First-principles data

Formula  Symmetry  Method  Formation energy [eV/atom]  observed
rubidium hexafluorotantalate  P63mc, hexagonal  GGA-PBE  -3.2  -
Rb5Co2F12  P4/m  r2SCAN+U  -2.6  -
NiCo2O2F4  P42/mnm, tetragonal  r2SCAN+U  -1.7  -
Ag2MgF6  P21/c, monoclinic  r²SCAN  -2.1  -
Mn6Ge11O28  P-1, triclinic  r2SCAN+U+rVV10  -1.9  -
Ac3HfAs5  P-62m, hexagonal  r²SCAN  -1.4  -
Ba7Fe2O10  I4/mmm, tetragonal  r2SCAN+U  -2.6  -
Li5In2Al3S10  C2  r²SCAN  -1.3  -
EuLuCuS3  Cmcm, orthorhombic  r²SCAN  -1.9  -
KCd4Bi3  R-3m, rhombohedral  r²SCAN  -0.2  -
sodium cyanate  I-4, tetragonal  GGA-PBE  -0.9  -
Sr2MnPdO5  P4/mmm, tetragonal  r²SCAN  -2.2  -
CuMnF5  C2/c, monoclinic  r²SCAN  -2.4  -
MgNi2H3  I4/mmm, tetragonal  GGA-PBE  -0.2  -
Ba2PdO2F2  I4/mmm, tetragonal  r²SCAN  -2.8  -
Rb3CoF6  C2/m  r2SCAN+U  -2.7  -
Bi4GeTe7  P-3m1, trigonal  optB86b-vdW  -0.2  formation enthalpy -191 kJ/mol (quantitative DTA)
Ba3Dy4O9  R3  r²SCAN  -3.5  -
Ni2BeH  I-4m2, tetragonal  GGA-PBE  -0.2  -
Ti3C  P-3m1, trigonal  GGA-PBE  -0.4  -
LuGeSi  I41/amd  GGA-PBE  -0.5  -
Li4MnNH3  Pmmn, orthorhombic  r2SCAN+rVV10  -0.5  -
SrHfF6  P-31c  HSE  -4.0  -
1T-palladium diselenide  P-3m1, trigonal  rev-vdW-DF2  -0.3  -